[r²SCAN] Sc3Zn4 (No. 139): formation energy = -0.2 eV per atom
[GGA-PBEsol] WPd4 (No. 87) (remark: without LO-TO splitting): highest zone-center phonon frequency = 226 cm⁻¹
[GGA-PBEsol] Cd3AlGa2Bi3Te3 (No. 9): formation energy = -0.1 eV per atom
[MS-B86bl] LaLi2Au3 (No. 123): formation energy = -0.6 eV per atom
[HSE] Nb4InGaC2 (No. 187): calculated band gap = 0.0 eV
[r²SCAN] HfAuSi2 (No. 129): volume = 17 Å³ per atom
[r²SCAN] Sr2CdH6 (No. 139): formation energy = -0.4 eV per atom
[GGA-PBEsol] InAlZnO4 (No. 160) (remark: without LO-TO splitting): highest zone-center phonon frequency = 675 cm⁻¹
[rev-vdW-DF2] Al2B3N3P2 (No. 160): volume = 10 Å³ per atom
[rev-vdW-DF2] C3H12AlN (R3m): volume = 9 Å³ per atom
[r²SCAN] Pb2MgZnSe4 (No. 47), in the unit cell of Pb2CdZnSe4: mean distance to the nearest neighbour = 2.926 Å, mean distance from the Mg site to its 6 nearest neighbours = 2.956 Å
[EAM (force field)] NiAg4Al5 (No. 156) (remark: doubtful: it relaxed to a cell whose proportions differ from the given one's by over 8%): bulk modulus = 96 GPa
[r²SCAN] Au4In3Sn3 (No. 13): mean distance from the Au site to its 11 nearest neighbours = 3.239 Å
[LAK] CsCl-type ruthenium aluminide, under biaxial strain of +1.6% in the (110) plane: volume = 14 Å³ per atom [experiment: unstrained RuAl (Pm-3m): volume = 13.39 Å³/atom (diffraction)]
[r²SCAN] HfRu2Cu (No. 123): volume = 15 Å³ per atom
[MS0] lacunar spinel Ti4GaS8: volume = 19 Å³ per atom
[r²SCAN] LiCoC4O4 (No. 119): density = 2.245 g/cm³, mean distance to the nearest neighbour = 1.330 Å, lattice constant a = 7.681 Å, lattice constant c = 4.462 Å, mean distance from the Li site to its 4 nearest neighbours = 2.176 Å
[r²SCAN] IrCo2PdGa4 (C2): density = 10.93 g/cm³, mean distance to the nearest neighbour = 2.559 Å, lattice constant a = 7.300 Å, lattice constant b = 12.63 Å, lattice constant c = 7.296 Å, β of the conventional cell = 109.6 °
[HSE] Sr3Lu4O9 (No. 146): formation energy = -3.3 eV per atom
[GGA-PBEsol] Mn2Ru5RhGa4 (Cm), +2% biaxial strain in the (010) plane (remark: not the ground state): longest distance from Ru to its first shell of neighbours = 3.065 Å, strain normal to the (010) plane = -1.805 %
[HSE] Ti2CoRuSi2 (R3m): volume = 15 Å³ per atom
[DFT-LDA] CuCoSnSe4 (No. 74), in the unit cell of CuCoSnS4: density of states within about 0.4 eV of the Fermi level = 0.299 states/eV per atom
[r2SCAN+SOC] YAg2Al2 (No. 139): formation energy = -0.3 eV per atom
[GW (G0W0@HSE06)] TlBiCl6 (No. 166): calculated band gap = 3.3 eV
[SevenNet-0 (machine-learned potential)] Cr2Cu3Ge (P63/mmc) (remark: not the ground state): elastic constant C44 = 44.16 GPa, Poisson's ratio (Hill average) = 0.281, longitudinal speed of sound in a polycrystal = 4.774 km/s, transverse speed of sound in a polycrystal = 2.634 km/s, elastic Debye temperature = 370.8 K
[HSE] Sc3O (No. 193): formation energy = -1.5 eV per atom
[HSE] BaGd2S3 (No. 12), in the unit cell of BaGd2Se3: density of states within about 0.4 eV of the Fermi level = 0.350 states/eV per atom, largest spin moment on one atom = 7.179 μB
[PET-OMat-S (machine-learned potential)] Ag4Hf2Se5S (No. 6): lowest optical phonon at the zone centre (negative if imaginary) = 11.88 cm⁻¹
[HSE] K2Se5 (potassium pentaselenide) (No. 12), at 2 GPa: calculated band gap = 1.4 eV
[HSE] InAl4AsSb4 (No. 44), in the unit cell of GaAl4AsSb4: calculated band gap = 1.7 eV
[PET-OMat-S (machine-learned potential)] In6Se3S2 (No. 166): formation energy = -0.4 eV per atom
[DFT-LDA] UIrGe2 (Immm): formation energy = -0.4 eV per atom